Simulation summary

We ran diffusion Monte Carlo on cohesion (with LDA's fixed nodes) on A-type scandium oxide and found that its DMC atomization energy per atom is 6.90 eV atom⁻¹. Experimentally, Sc2O3 (Ia-3) has a cohesive energy of 7.07 eV per atom (heats of formation).
When strontium arsenide (Sr3As4) [Fdd2] is calculated with diffusion Monte Carlo on cohesion (with LDA's fixed nodes), the DMC atomization energy per atom is 3.45 eV atom⁻¹.
We ran diffusion Monte Carlo on cohesion (with LDA's fixed nodes) on barium aluminum antimonide (Ba3AlSb3) [Cmce] and found that its DMC atomization energy per atom is 3.56 eV atom⁻¹.
When Rb3HTe [Pm-3m] is calculated with diffusion Monte Carlo on cohesion (with LDA's fixed nodes), the DMC atomization energy per atom is 2.26 eV atom⁻¹.
We ran diffusion Monte Carlo on cohesion (with LDA's fixed nodes) on NaSrPS4 [P21/m] and found that its DMC atomization energy per atom is 3.79 eV atom⁻¹.
We ran diffusion Monte Carlo on cohesion (with LDA's fixed nodes) on silica [C2/m] and found that its DMC atomization energy per atom is 6.46 eV atom⁻¹. Experiment gives SiO2 (phase not stated) a cohesive energy of 1861.3 kJ/mol, or 6.4305 eV per atom (atomization enthalpy from thermochemical formation enthalpies).
We ran diffusion Monte Carlo on cohesion (with LDA's fixed nodes) on Mg2SbN3 [C2/m] and found that its DMC atomization energy per atom is 3.92 eV atom⁻¹.
When SiC4H8Br4 [P21/m] is calculated with diffusion Monte Carlo on cohesion (with LDA's fixed nodes), the DMC atomization energy per atom is 3.85 eV atom⁻¹.
We ran diffusion Monte Carlo on cohesion (with LDA's fixed nodes) on MgAl2SiN4 [I-42m] and found that its DMC atomization energy per atom is 5.57 eV atom⁻¹.
We ran diffusion Monte Carlo on cohesion (with LDA's fixed nodes) on SiAs4Te7 [P-3m1] and found that its DMC atomization energy per atom is 2.74 eV atom⁻¹.
When Gd2S3-type yttrium oxide [Pnma] is calculated with diffusion Monte Carlo on cohesion (with LDA's fixed nodes), the DMC atomization energy per atom is 7.20 eV atom⁻¹. In experiments on Y2O3 (Ia-3), the cohesive energy is 7.21 eV per atom (with the zero-point motion left in, extrapolated to 0 K, from enthalpies of formation and atomisation).
When barium phosphide (Ba5P4) [Cmce] is calculated with diffusion Monte Carlo on cohesion (with LDA's fixed nodes), the DMC atomization energy per atom is 3.79 eV atom⁻¹.
We ran diffusion Monte Carlo on cohesion (with LDA's fixed nodes) on KBePO4 [Pna21] and found that its DMC atomization energy per atom is 5.41 eV atom⁻¹.
We ran diffusion Monte Carlo on cohesion (with LDA's fixed nodes) on Ca2Si5N8 [Cc] and found that its DMC atomization energy per atom is 5.79 eV atom⁻¹.
We ran diffusion Monte Carlo on cohesion (with LDA's fixed nodes) on SiSeS [P21/c] and found that its DMC atomization energy per atom is 4.04 eV atom⁻¹.
We ran diffusion Monte Carlo on cohesion (with LDA's fixed nodes) on zircon-type scandium phosphate and found that its DMC atomization energy per atom is 6.31 eV atom⁻¹.
When Mg5TeSe4 [I-4m2] is calculated with diffusion Monte Carlo on cohesion (with LDA's fixed nodes), the DMC atomization energy per atom is 3.45 eV atom⁻¹.
When BaYSi4N7 [P63mc] is calculated with diffusion Monte Carlo on cohesion (with LDA's fixed nodes), the DMC atomization energy per atom is 6.01 eV atom⁻¹.
We ran diffusion Monte Carlo on cohesion (with LDA's fixed nodes) on CsPOS2 [Immm] and found that its DMC atomization energy per atom is 3.89 eV atom⁻¹.
We ran diffusion Monte Carlo on cohesion (with LDA's fixed nodes) on ordered AlAs0.5P0.5 [P-4m2] and found that its DMC atomization energy per atom is 4.01 eV atom⁻¹.
When Rb2Mg(H2P2O7)2·2H2O [P-1] is calculated with diffusion Monte Carlo on cohesion (with LDA's fixed nodes), the DMC atomization energy per atom is 4.57 eV atom⁻¹.
We ran diffusion Monte Carlo on cohesion (with LDA's fixed nodes) on scandium(III) sulfide [R-3c] and found that its DMC atomization energy per atom is 5.45 eV atom⁻¹. Experiment gives Sc2S3 (Fddd) a cohesive energy of 5.71 eV per atom (heats of formation).
We ran diffusion Monte Carlo on cohesion (with LDA's fixed nodes) on magnesium beryllium telluride (MgBeTe2) [Pna21] and found that its DMC atomization energy per atom is 3.21 eV atom⁻¹.
We ran diffusion Monte Carlo on cohesion (with LDA's fixed nodes) on NaC2H3N4·2H2O [Pnma] and found that its DMC atomization energy per atom is 4.08 eV atom⁻¹.
We ran diffusion Monte Carlo on cohesion (with LDA's fixed nodes) on potassium magnesium telluride (K6MgTe4) [P63mc] and found that its DMC atomization energy per atom is 2.78 eV atom⁻¹.
When Ca2(O2)F2 [C2/m] is calculated with diffusion Monte Carlo on cohesion (with LDA's fixed nodes), the DMC atomization energy per atom is 4.97 eV atom⁻¹.
We ran diffusion Monte Carlo on cohesion (with LDA's fixed nodes) on Y2O2(O2) [C2/m] and found that its DMC atomization energy per atom is 6.59 eV atom⁻¹.
When antifluorite potassium oxide is calculated with diffusion Monte Carlo on cohesion (with LDA's fixed nodes), the DMC atomization energy per atom is 2.72 eV atom⁻¹. When it is measured, the cohesive energy is 2.7338 eV per atom (0 K).
When cesium magnesium chloride (Cs3Mg2Cl7) [I4/mmm] is calculated with diffusion Monte Carlo on cohesion (with LDA's fixed nodes), the DMC atomization energy per atom is 3.59 eV atom⁻¹.
When BeAl2SiN4 [I-42m] is calculated with diffusion Monte Carlo on cohesion (with LDA's fixed nodes), the DMC atomization energy per atom is 5.81 eV atom⁻¹.
When Be2Si2AsP3 [C2] is calculated with diffusion Monte Carlo on cohesion (with LDA's fixed nodes), the DMC atomization energy per atom is 4.04 eV atom⁻¹.
We ran diffusion Monte Carlo on cohesion (with LDA's fixed nodes) on potassium sodium yttrium iodide (KNa2YI6) [R3] and found that its DMC atomization energy per atom is 3.17 eV atom⁻¹.